| formula | space group | case | method | remark | result | measured |
|---|---|---|---|---|---|---|
| monoclinic SbBr3 | C2/m, no. 12 | - | PBE+D3(BJ) | - | minimum first-shell distance around Sb 2.821 angstrom; longest Sb–neighbour distance in the first coordination sphere 2.832 angstrom | - |
| monoclinic AlGa2In3N6 | Cm, no. 8 | - | r²SCAN | - | volume 13.2 Å³ per atom | - |
| CdHg3S3Te | Pmm2 | - | GGA-PBE | - | volume 23.6 Å³ per atom | - |
| Ba2YTaO6 | Fm-3m | - | GGA-PBE | - | volume 15.5 Å³ per atom | - |
| ZrSe2 | P42/nmc | - | GFN1-xTB (tight binding) | - | total energy with respect to the P21/c structure 78.17 meV per atom | - |
| trigonal Mo2AlKO8 | P-3m1, no. 164 | at 3 gigapascals | GGA-PBEsol | without LO-TO splitting | highest phonon wavenumber at q = 0 (without LO–TO splitting) 1020 1/cm | Mo2AlKO8 (P-3m1) at ambient pressure: highest zone-centre phonon 1003 cm⁻¹ (powder, 295 K, Raman spectroscopy) |
| orthorhombic Ag2NbZr | Amm2, no. 38 | - | r²SCAN | - | mass density 8.936 g/cm³; nearest-neighbor distance averaged over all atoms 2.735 angstrom; lattice parameter a 4.702 angstrom; lattice parameter b 2.735 angstrom; cell parameter along the c axis 11.56 angstrom; average nearest-neighbor distance at the 11-coordinate Ag site 2.928 angstrom | - |
| RuFe2Ni | P4/mmm | on the lattice of RuFe2Pt | SCAN | - | calculated electronic band gap 0.00 eV | - |